Calculated properties

gallium aluminum phosphide GaAl4P5 (R3m, No. 160), +1% biaxial strain in the (0001) plane / PBEsol / (0001) out-of-plane strain: -0.535 %
TaNbCN (P-6, No. 174) / WC / calculated bandgap energy: 0.00 eV
tin silicide Sn3Si7 (R3m, No. 160), -2.4% biaxial strain in the (0001) plane, other dimensions held / PET-OMat-S (machine-learned potential) (remark: without LO-TO splitting) / highest optical phonon frequency at Γ: 479 cm^-1
Pb6SSe2Te3 (P3m1) / PBEsol / formation energy per atom: -0.22 eV atom⁻¹
Ti-Mo-Al-Co compound TiMo2AlCo8 (P3m1, No. 156) / EAM (force field) / G_VRH: 53.59 GPa / Young's modulus (Voigt–Reuss–Hill average): 143.9 GPa / elastic constant C11: 241.4 GPa / elastic constant C12: 114.0 GPa / elastic constant C13: 105.6 GPa / elastic constant C33: 238.5 GPa
barium tin lead oxide Ba2SnPbO6 (P4/mmm, No. 123) / PBE / V/N: 15.5 A^3/atom
cuprite Cu2O / rigid-ion Morse (force field) (remark: without LO-TO splitting) / highest optical phonon frequency at Γ: 706 cm^-1 [lab value: highest zone-centre phonon 605 cm⁻¹ (cuprite, single crystal, infrared reflectance with Kramers-Kronig transformation)]
Hg2Cd2S3Se (P3m1, No. 156), -1.5% biaxial strain in the (11-20) plane, other dimensions held / PBEsol / calculated bandgap energy: 0.00 eV
LiHS (Ama2, No. 40) / PBE+D3 / calculated bandgap energy: 3.36 eV
Ni2OSCl2 (Pmm2) / optB88-vdW / D(E) averaged from about 0.2 eV below to about 0.2 eV above E_F: 0.486 states/eV per atom / DOS spin polarization near E_F: 32.63 % / maximum atom-resolved spin moment: 0.330 μB
C11b Cr2Al / PBEsol (remark: without LO-TO splitting) / highest optical phonon frequency at Γ: 394 cm^-1
hafnium vanadium titanium silicide HfV2TiSi4 (R3m, No. 160) / MACE-MPA-0 (machine-learned potential) / lowest zone-center optical phonon frequency (negative if imaginary): 94.66 cm^-1
alpha-Fe / LDA / V/N: 10.4 A^3/atom [lab value: volume 11.76 Å³/atom (298 K, diffraction)]
half-Heusler MgAuSn, at 3 GPa / PBE / D(E) averaged from about 0.2 eV below to about 0.2 eV above E_F: 0.340 states/eV per atom / mean magnitude of the group velocity on the Fermi surface: 10.07 10⁵ m/s / direction-averaged ω_p: 6.603 eV / ρ_0λ averaged over transport directions: 12.14 10⁻¹⁶ Ω m²
SnGeSi (Cm, No. 8) / PBEsol / a-axis length: 13.70 Å / cell length b: 4.150 Å / lattice parameter c: 5.895 Å / crystal density: 4.802 g/cm3 / mean nearest-neighbour distance: 2.454 Å / angle between the a and c axes of the conventional cell: 115.1 °
chalcopyrite ZnSiAs2 (I-42d, No. 122) / PBE / electron effective mass m*: 0.13 m0
barium nickel selenide BaNiSe2 (R-3m, No. 166), +2% biaxial strain in the (0001) plane, other dimensions held / SevenNet-l3i5 (machine-learned potential) / strain-induced change in total energy: 8.231 meV/atom / average in-plane stress (tensile positive): 2.556 GPa
Pd-Ni-Cu-Sn compound PdNi6Cu2Sn3 (P-3m1, No. 164), at 4.5 GPa / r2SCAN / V/N: 12.9 A^3/atom
manganese chromium oxide MnCr2O4 (I41md, No. 109) / PET-OMat-S (machine-learned potential) (remark: doubtful; without LO-TO splitting) / highest optical phonon frequency at Γ: 641 cm^-1
hafnium zirconium nitride HfZr2N3 (P-6m2, No. 187), +0.5% biaxial strain in the (0001) plane / PBEsol / D(E) averaged from about 0.4 eV below to about 0.4 eV above E_F: 0.248 states/eV per atom / strain-induced change in total energy: 0.964 meV/atom / average in-plane stress (tensile positive): 3.034 GPa
manganese copper cobalt germanide Mn2CuCoGe2 (P-6m2, No. 187), -0.8% uniaxial strain along [1-100] / MACE-MPA-0 (machine-learned potential) / strain-induced change in total energy: 0.475 meV/atom / uniaxial stress (tension positive): -1.460 GPa
Mn-Ga compound MnGa4 (Im-3m, No. 229), +3.6% biaxial strain in the (001) plane / LDA (VWN) / magnetic moment per atom: 0.00 Bohr magnetons per atom
ZrAl5C6 (C2/m), +4.5% shear strain between [010] and [001] / revPBE / calculated bandgap energy: 0.00 eV
vacancy-ordered double perovskite Cs2SnI6, -1.5% biaxial strain in the (001) plane / PBEsol / V/N: 42.3 A^3/atom [lab value: unstrained Cs2SnI6 (Fm-3m): volume 43.67 Å³/atom (293 K, diffraction)]